DFT results

optB88-vdW predicts that CoNiAgIr in Pmm2 has a density of states within about 0.2 eV of the Fermi level of 1.426 states/eV per atom, a mean Fermi velocity of 2.050 10⁵ m/s, a spin polarisation near the Fermi level of -42.08 % and a largest spin moment on one atom of 1.619 μB.

OFR2 predicts that Ru3PtAl4 in Pmmm has an energy of formation of -0.80 eV/atom.

HSE06 hybrid DFT predicts that Rb2NaCdF6 in Fm-3m has a calculated band gap of 0.00 eV.

In the lab, unstrained GaP (F-43m) shows an electronic permittivity of 9.11 and a refractive index of 3.3 (at 1-2 THz). DFT (PBEsol) gives wurtzite GaP (+0.75% (10-10) biaxial strain) (remark: doubtful) a mean electronic relative permittivity of 10.46 and a long-wavelength refractive index (mean over directions) of 3.235.

PET-MAD-S 1.6 (machine-learned potential) predicts that Ca2BiInS5 in Cmc21 has an energy of formation of -1.38 eV/atom.

PBEsol+DMFT gives Ag2CrO2 in P-3m1 a largest lasting moment of a d shell in the paramagnet of 2.884 μB and a largest instantaneous moment of a d shell of 3.046 μB.

SevenNet-0 (machine-learned potential) gives cubic CsCaCl3 a volume of 32.7 Å³/atom.

HSE06 hybrid DFT gives InSbO4 in F-43m (remark: without LO-TO splitting) a top optical phonon of 977 cm-1.

HSEsol predicts that ScMo5 in C2/m (+0.75% biaxial strain in the (001) plane) has a density of states within about 0.2 eV of the Fermi level of 0.541 states/eV per atom, an energy relative to the unstrained cell of 2.528 meV/atom and a mean in-plane stress, positive in tension of 3.236 GPa.

vdW-DF-cx gives BaCrNiAs2 in I-4m2 a density of states within about 0.2 eV of the Fermi level of 0.526 states/eV per atom, a spin polarisation near the Fermi level of 78.21 % and a largest spin moment on one atom of 2.375 μB.

PBEsol+DMFT gives Ta2V2Si4Sb3P in I4mm a calculated band gap of 0.00 eV.

HSE06+D3(BJ) gives BiSb3Se6 in Pm (remark: doubtful: the gap is so narrow that the bands may be inverted) a hole mass (harmonic mean over directions) of 0.131 m_e.

Experimentally, Y2S3 (monoclinic, P21/m) has a band gap of 2.58 eV. HSE12+SOC predicts that Y2S3 in R-3 has a calculated smallest direct gap of 3.945 eV.

DFT (PBEsol) predicts that Ca3CdRu2Zn6 in R3m has an energy of formation of -0.21 eV/atom.

DFT (PBEsol) gives LiO in P42/mnm (+1.6% strain along [100], no Poisson relaxation) a lowest optical phonon at the zone centre (negative if imaginary) of 122.2 cm⁻¹.

r²SCAN+D3(BJ)-ATM gives BaCF in C2/m (remark: without LO-TO splitting) a top optical phonon of 1913 cm-1.

PET-OMAD-S (machine-learned potential) gives Zr2Si3 in Fdd2 a bulk modulus of 130 GPa.

DFT-LDA gives Ge3S2Se4 in P3m1 a volume of 20.4 Å³/atom.

DFT (PBEsol) gives Co4AlIn2Ge in Pmmm (+1.5% (001) biaxial strain) a net moment of 0.23 μB/atom.

r2SCAN meta-GGA gives NbCoSi2 in P4/nmm an energy of formation of -0.50 eV/atom.

HSE06 hybrid DFT gives NaLi2TlI4 in Cmmm a calculated band gap of 3.75 eV.

MACE-MPA-0 (machine-learned potential) gives LiMgH3 in R3c a volume of 9.6 Å³/atom.

MGGAC predicts that InAl3AsSb3 in Amm2 has a mean electron mass of 0.16 m_e.

DFT (PBEsol) gives Cs2Al2Se3S in Pm (remark: doubtful) a hole mass (harmonic mean over directions) of 2.292 m_e.

DFT-LDA predicts that Sr4HfPbO8 in P2/m (under +4.5% shear between [001] and [010]) has a calculated smallest direct gap of 1.927 eV.

HSE06 hybrid DFT gives La3AuCu2 in P4/mmm (remark: doubtful) a density of states within about 0.2 eV of the Fermi level of 0.705 states/eV per atom.

DFT (PBEsol) predicts that Ba3MoO6 in C2/m has a mean electron mass of 0.81 m_e.

r2SCAN meta-GGA predicts that Hf8Ag2CuNi in I4/mmm has a density of states within about 0.4 eV of the Fermi level of 0.566 states/eV per atom and a highest zone-centre vibration of the computed cell of 166.9 cm⁻¹.

optB88-vdW gives alpha-W2C in P-3m1 a volume of 12.6 Å³/atom.

WC gives Cu2InGaSe4 in I-42m (remark: doubtful: it includes the strain energy of another functional's geometry) an energy of formation of -0.42 eV/atom.

r2SCAN meta-GGA gives La4N3 in I4/mmm a density of states within about 0.2 eV of the Fermi level of 0.381 states/eV per atom.

rVV10 predicts that Ta3CuZn2 in P4/mmm has a density of states within about 0.2 eV of the Fermi level of 0.566 states/eV per atom.